Simulation summary

Task: estimate the Boltzmann equation in the hybrid HSE06 result for NaReN2 (P63/mmc, #194) (temperature: 300).
Answer: orientationally averaged κph at T = 300 K from the BTE with HSE06 force constants 71.30 W m⁻¹ K⁻¹, smallest principal value of the HSE06 BTE lattice thermal conductivity tensor at 300 K 8.43 W m⁻¹ K⁻¹, HSE06 Boltzmann-transport lattice thermal conductivity anisotropy (highest/lowest direction) at 300 K 12.19, HSE06 mean relative line width of the phonon modes at 300 K from the Peierls-Boltzmann equation 0.43 % and off-diagonal share of the lattice thermal conductivity at 300 K in an HSE06 BTE calculation 0.07 %

Q: What does r2SCAN give for In6ReO12 (R-3, #148)?
A: The E_f is -1.79 eV per atom.

Q: What does r2SCAN give for Be7SiN6 (Pmm2, #25)?
A: The E_f is -1.22 eV per atom.

Task: estimate the HSE06 result for LiTaSe2 (R-3m, #166).
Answer: net magnetization 0.00 μ_B/atom

Task: estimate the r2SCAN result for Ti3Zn4Al5 (Pmmm, #47).
Answer: E_f -0.41 eV per atom

Q: What does PBEsol give for a (211)-oriented Pt4ZnSi3 surface (Pmn21, #31)?
A: The surface formation energy is 1.69 J/m^2.

Task: estimate the r2SCAN result for a (01-13)-oriented HfAlCN surface (P3m1, #156) (remark: may be polar).
Answer: surface formation energy 2.23 J/m^2

Q: What does r2SCAN give for h-magnesium oxide?
A: The volume per atom is 11.0 Å³/atom.
In the lab, MgO (Fm-3m) shows a volume of 9.34 Å³/atom (300 K, diffraction).

Q: What does Eliashberg theory (on r²SCAN's linear response, with PBEsol's spin-orbit correction) give for Au4Be3 (P4/mmm, #123) (spin-orbit: if heavy)?
A: The ξ_clean (r²SCAN, incl. spin-orbit coupling correction, if any) is 380 nm, the relative spread of the superconducting gap over the Fermi surface (r2SCAN, with any SOC correction) is 56 % and the λ⟨ω²⟩ (r2SCAN, with any SOC correction) is 306 meV².

Q: What does r2SCAN give for a (102)-oriented PdPtS2 surface (Pmmm, #47) (remark: may be polar)?
A: The surface formation energy is 0.98 J/m^2.

Q: What does PBEsol give for the (10-11) surface of Cs6ZnTl6Sn6 (R-3)?
A: The surface formation energy is 0.05 J/m^2.

Q: What does HSE06 give for IrP3O9 (Cc, #9)?
A: The E_f is -1.90 eV per atom.

Q: What does r²SCAN+rVV10 give for Mg(XeF2)2(AsF6)2 (Pbam, #55)?
A: The E_f is -2.09 eV per atom.

Q: What does HSE06 give for OsSe2 (Pa-3)?
A: The calculated energy gap is 0.52 eV.

Task: estimate the r2SCAN result for Ag3HgVO4 (P1, #1).
Answer: calculated energy gap 1.57 eV

Task: estimate the r2SCAN result for the (311) surface of Ru2AlSi (Fm-3m).
Answer: surface formation energy 2.72 J/m^2

Task: estimate the strained cells' stresses (r²SCAN) result for ScGeSbTe4 (Pnma, #62) (temperature: 900, bands: hse06, carriers: holes, doping: 19).
Answer: longitudinal elastic constant cl (input to AMSET) 41 GPa

Q: What does r2SCAN give for a (102)-oriented AgGaSi2As2P2 surface (P-4, #81)?
A: The surface formation energy is 0.67 J/m^2.

Task: estimate the HSE06 result for CdZnSb2 (Pca21).
Answer: calculated energy gap 0.42 eV

Q: What does r2SCAN give for Zr8C3O2 (C2/m, #12)?
A: The E_f is -1.36 eV per atom.

Task: estimate the HSE06 result for neodymium oxytungstate (P212121, #19) (remark: 4f moments left out).
Answer: net magnetization 0.00 μ_B/atom

Q: What does r²SCAN+rVV10 give for SnAs2Te4 (R-3m)?
A: The rigidity modulus is 25 GPa and the Young's modulus E is 60 GPa.

Q: What does rev-vdW-DF2 give for Pb4Sb3 (R-3m, #166)?
A: The volume per atom is 33.0 Å³/atom.

Task: estimate the r2SCAN result for the (101) surface of Zr4S5 (C2/m).
Answer: surface formation energy 0.71 J/m^2